C10H26Cl2N6NiO8 (P-1): calculated and measured properties

Volume. Calculations give 8.9 Å³/atom with r²SCAN+rVV10. In the lab it is 9.46 Å³/atom (293 K, diffraction).